* ordered W<sub>0.25</sub>Mo<sub>0.75</sub>S<sub>2</sub> (Imm2), -2.25% biaxial strain in the (010) plane, other dimensions held: PBE+D3(BJ) strain energy per atom 17.32 meV per atom, average in-plane stress (tensile positive) -7.201 GPa
* rutile SnO2 (P42/mnm), +0.8% uniaxial strain along [001]: rigid-ion Morse (force field) (remark: without LO-TO splitting) highest-frequency Γ mode without LO–TO splitting 856 cm⁻¹ [measured: unstrained SnO2 (rutile, P42/mnm): highest zone-centre phonon 776 cm⁻¹ (B2g Raman)]
* NaNO<sub>2</sub> (Imm2): PBEsol+D3 formation energy from the elements -1.13 eV/atom [measured: formation enthalpy -0.9294 eV/atom (298 K)]
* Hf<sub>3</sub>Ge<sub>2</sub> (P4/mbm), -3% biaxial strain in the (110) plane, other dimensions held: GGA-PBE average DOS within approximately ±0.2 eV of the Fermi level 0.658 states/eV per atom
* β-NaFeO2-type MgSiN<sub>2</sub>, +2% biaxial strain in the (010) plane, other dimensions held: r²SCAN reciprocal of the direction-averaged inverse hole effective mass 1.438 m_0, strain energy per atom 10.62 meV per atom, average in-plane stress (tensile positive) 7.760 GPa
* MoN (P6<sub>3</sub>/mmc), -0.8% uniaxial strain along [11-20]: GGA-PBE average DOS within approximately ±0.2 eV of the Fermi level 0.382 states/eV per atom
* Fe<sub>2</sub>IrPd (P4/mmm), +1.6% biaxial strain in the (001) plane, other dimensions held: GGA-PBE magnetic moment 0.00 μ_B/atom
* ordered PbTi<sub>0.5</sub>Zr<sub>0.5</sub>O<sub>3</sub> (Fm-3m), on the lattice of Pb2HfZrO6: r²SCAN average nearest-neighbor distance 2.208 angstrom, average Ti-site bond length (6 nearest neighbors) 2.011 angstrom
* BaCu<sub>2</sub>Se<sub>2</sub> (I4/mmm): PET-OMat-S (machine-learned potential) c<sub>11</sub> 102.5 GPa, c<sub>12</sub> 25.37 GPa, c<sub>13</sub> 37.12 GPa, c<sub>33</sub> 95.80 GPa, c<sub>44</sub> -36.01 GPa
* rutile-type WO<sub>2</sub>: GGA-PBE atomic volume 11.2 Å3/atom [measured: WO2 (P21/c): volume 11.09 Å³/atom (diffraction)]
* GaAlP2 (R3m), on the lattice of InAlP2: GGA-PBE average nearest-neighbor distance 2.478 angstrom, average Ga-site bond length (4 nearest neighbors) 2.487 angstrom
* HfSnS<sub>3</sub>Se (P3m1): HSE06 calculated energy band gap 1.23 eV